Simulation summary

Task: estimate the r²SCAN+rVV10 result for L21 InAu2Sc(111).
Answer: electron work function 4.5 eV

Q: What does r2SCAN give for FeThAsN(101) [P4/nmm, No. 129]?
A: The surface formation energy is 1.2 J m⁻².

Q: What does r2SCAN give for InZn2Th2(041) [Cmmm, No. 65]?
A: The electron work function is 3.4 eV.

Q: What does r²SCAN+rVV10 give for CoLuC2 [Amm2, No. 38]?
A: The calculated bandgap is 0.0 eV.
As measured, it has a band gap of 0 eV (a metal, no gap).

Q: What does r²SCAN+rVV10 give for the (10-2) surface of LuTa3O9 [P21/m]?
A: The IP is 7.2 eV.

Q: What does r2SCAN give for diantimony triselenide(0001) [P-31m, No. 162]?
A: The surface formation energy is 0.0 J m⁻².

Task: estimate the DD-r²SCANH with spin-orbit coupling result for CdBa2P2 [Cmc2_1, No. 36].
Answer: calculated bandgap 1.5 eV

Task: estimate the r2SCAN result for VTiO3(01-12) [R-3, No. 148] (remark: on (01−12), C next to V, O to Ti).
Answer: CO2 dissociated-state energy with the fragments next to each other (r2SCAN meta-GGA) -0.80 eV